Q: What does PBEsol+D3(BJ) give for tetragonal calcium thioaluminate [P-42m]?
A: The volume is 23.5 Å³/atom.

Q: What does GGA-PBEsol give for trigonal SrHfV2O8 [P-3m1] (remark: without LO-TO splitting)?
A: The highest zone-center phonon frequency is 974 cm-1.

Task: estimate the PET-OMat-S (machine-learned potential) result for WMoTaC3 [P-6] (on the lattice of WMoCrC3).
Answer: lowest optical phonon at the zone centre (negative if imaginary) 187.2 cm⁻¹

Task: estimate the r2SCAN+D3(BJ)-ATM result for tetragonal PdCd [P4/mmm].
Answer: resistivity times mean free path, ρλ (in the basal plane) 14.50 10⁻¹⁶ Ω m² and resistivity times mean free path, ρλ (along c) 8.348 10⁻¹⁶ Ω m²

Task: estimate the r²SCAN result for triclinic Ag2InGaSeTe3 [P1] (at 6 GPa) (remark: doubtful: this method may have relaxed the cell to another structure than the given one; without LO-TO splitting).
Answer: highest zone-center phonon frequency 262 cm-1

Q: What does mBEEF give for TaTi4Al5 [P4/mmm] (remark: doubtful: it includes the strain energy of another functional's geometry)?
A: The formation energy is -0.41 eV/atom.

Task: estimate the HSE result for tetragonal magnesium oxide [P42/mnm].
Answer: computed band gap 5.02 eV
Experiment gives MgO (phase not stated) a band gap of 7.8 eV (bulk value, approximate).

Task: estimate the GGA-PBEsol result for tetragonal Ta2Nb2Ru [I4/mmm].
Answer: volume 16.6 Å³/atom

Q: What does N12 give for Cs3In2I5 [C2/m]?
A: The formation energy is -1.03 eV/atom.

Task: estimate the HISS result for RuRhCdSn [F-43m] (remark: without LO-TO splitting).
Answer: highest zone-center phonon frequency 205 cm-1

Task: estimate the PET-OMAD-S (machine-learned potential) result for tetragonal ZrNbTa2Ge2 [P4mm].
Answer: lowest optical phonon at the zone centre (negative if imaginary) 97.80 cm⁻¹

Q: What does MACE-MPA-0 (machine-learned potential) give for orthorhombic TaCoIrAl [Pmmm] (on the lattice of TaRuIrAl)?
A: The lowest optical phonon at the zone centre (negative if imaginary) is 39.54 cm⁻¹.

Task: estimate the r²SCAN result for tetragonal HfIrRhSn [I-4m2].
Answer: formation energy -0.77 eV/atom

Q: What does GGA-PBEsol give for tetragonal HfTiN2S [I4mm] (+1% biaxial strain in the (001) plane) (remark: without LO-TO splitting)?
A: The highest zone-center phonon frequency is 659 cm-1.

Task: estimate the SCAN+rVV10 result for Ca2Pd2Zn [Immm].
Answer: density of states within about 0.2 eV of the Fermi level 0.373 states/eV per atom

Task: estimate the r2SCAN+rVV10 result for orthorhombic ordered Ge0.3Si0.7 [Imm2] (+1% uniaxial strain along [010], other dimensions held).
Answer: computed smallest direct gap 0.543 eV

Task: estimate the HSE06+BSE result for rhombohedral Sc6YInO12 [R-3].
Answer: binding energy of the lowest direct exciton 0.801 eV, energy of the lowest bright exciton 5.314 eV and refractive index at 589 nm with excitons 2.097

Q: What does MACE-MPA-0 (machine-learned potential) give for BaSr4N2Te2 [C2/m]?
A: The volume is 32.9 Å³/atom.

Task: estimate the DFT-LDA result for wurtzite zinc selenide.
Answer: computed smallest direct gap 1.415 eV
Experimentally, it has a band gap of 2.8 eV (wurtzite, 0 K, direct).

Task: estimate the HSE result for hexagonal silver aluminate [P63/mmc] (+2.25% shear strain between [11-20] and [0001]).
Answer: computed band gap 2.88 eV
When unstrained AgAlO2 (Pna21) is measured, the band gap is 2.83 eV.

Task: estimate the CHGNet 0.3.0 (machine-learned potential) result for ReO3-type tungsten(VI) oxide.
Answer: lowest optical phonon at the zone centre (negative if imaginary) -157.7 cm⁻¹

Task: estimate the HSE result for InGa4N2As3 [R3m] (remark: doubtful: it includes the strain energy of another functional's geometry).
Answer: formation energy -0.14 eV/atom

Task: estimate the HSE12 result for tetragonal Mg2ZrPd [P4/mmm].
Answer: computed band gap 0.00 eV

Q: What does mBEEF give for tetragonal ScPtRh2 [P4/mmm] (at 10 GPa)?
A: The density of states within about 0.2 eV of the Fermi level is 0.713 states/eV per atom and the mean Fermi velocity is 5.032 10⁵ m/s.